1. As2Sb2SeS3Te2, sheet: PBE computed smallest direct gap 1.076 eV
2. BiSb3S6, sheet: PBE0@PBE computed smallest direct gap 2.546 eV
3. CSi3 [R3]: PBE computed smallest direct gap 0.778 eV
4. zirconium(IV) sulfide, sheet: PBEsol computed smallest direct gap 1.623 eV
5. delta-gallium(II) selenide [P63mc], -2.4% biaxial strain in the (0001) plane: r2SCAN+D3(BJ)-ATM computed smallest direct gap 2.124 eV [lab value: GaSe (P63mc): band gap = 3.5 eV (film, 1 layer, 77 K, scanning tunnelling spectroscopy)]
6. cubic perovskite strontium zirconium oxide: PBEsol computed smallest direct gap 3.545 eV
7. aluminum nitride, +1% uniaxial strain along [0001], other dimensions held: GW (G0W0@LDA) computed smallest direct gap 5.799 eV [lab value: unstrained AlN (wurtzite, P63mc): band gap = 6.2 eV (298 K)]
8. GeSi11 [Cm]: GW (G0W0@PBEsol) computed smallest direct gap 1.535 eV
9. tin diiodide, sheet, on the lattice of PbI2: HSE06 computed smallest direct gap 3.100 eV
10. MoSSe, sheet, +3.6% uniaxial strain along a shortest lattice vector, other dimensions held: HSE06 computed smallest direct gap 1.811 eV
11. Ba2ZrTiO6 [P4/mmm]: PW91 computed smallest direct gap 1.987 eV
12. ordered Mg0.5Cd0.5S [P3m1]: PBEsol computed smallest direct gap 1.798 eV
13. arsenic(III) selenide, sheet, +2.4% uniaxial strain along a shortest lattice vector: HSE06+D3(BJ) computed smallest direct gap 1.248 eV
14. Ga2AlAs3 [P3m1]: GW (G0W0@PBE) computed smallest direct gap 1.253 eV
15. hexagonal GeSb4Te7 [P-3m1], +2.4% biaxial strain in the (0001) plane, other dimensions held: HSE06@PBE (remark: doubtful: the step to a band edge, which was taken from another method's bands, may not hold here) computed smallest direct gap 0.314 eV
16. In2PAs [P-4m2], +1% biaxial strain in the (110) plane: r2SCAN computed smallest direct gap 0.201 eV
17. cadmium(II) sulfide [P63mc], on the lattice of CdSe: PBE computed smallest direct gap 0.788 eV [lab value: unstrained CdS (P63mc): band gap = 2.4 eV (295 K)]
18. Ag2TaNbO6 [R3]: HSE06@PBE computed smallest direct gap 3.760 eV
19. ordered Sn1.5Ge1.5N4 [C2], -0.5% uniaxial strain along [100]: PBE+D3(BJ) computed smallest direct gap 0.665 eV
20. Mg6ZnO7 [R-3m], -0.8% uniaxial strain along [0001]: PBE+D3(BJ) computed smallest direct gap 3.285 eV
21. strontium bromide [P42/mnm]: HSE06 computed smallest direct gap 5.673 eV
22. Na2PtO6 [R-3], at 6 GPa: GLLB-SC computed smallest direct gap 2.714 eV
23. Mg2ZnO3 [C2/m], -3% biaxial strain in the (001) plane: PBE computed smallest direct gap 3.154 eV
24. α-quartz silicon dioxide [P3221]: HSEsol computed smallest direct gap 7.903 eV [lab value: SiO2 (P42/mnm): optical gap = 8.75 eV (single crystal, 290 K, optical absorption threshold)]